Simulation summary

Crystal & Space group & System & Theory & Atomic volume [Å³ per atom] & experimental value \\
\hline
Ag$_{2}$Br$_{5}$HfI & I4mm & - & rev-vdW-DF2 & 35.6 & - \\
AsLa$_{2}$N & Imma & - & DFT-PBEsol & 23.3 & - \\
Cd$_{4}$Y & Pmma & - & DFT-PBEsol & 22.3 & - \\
GeNbO$_{4}$ & I$\bar{4}$ & - & DFT-HSE06 & 22.0 & - \\
tetragonal O$_{3}$SnSr & - & +1.5% biaxial strain in the (001) plane & DFT-HSE06 & 13.5 & unstrained O3SnSr (Pnma): volume = 13.13 Å³/atom (diffraction) \\
beta-HgS & F-43m & +2.4% uniaxial strain along [110] & SevenNet-l3i5 (machine-learned potential) & 27.2 & unstrained HgS (F-43m): volume = 25.05 Å³/atom (diffraction) \\
KNiGaF6 & No. 149 & all spins aligned parallel & DFT (LDA) & 13.9 & - \\
CCdCo$_{2}$Rh & P4/mmm & - & SevenNet-0 (machine-learned potential) & 12.1 & - \\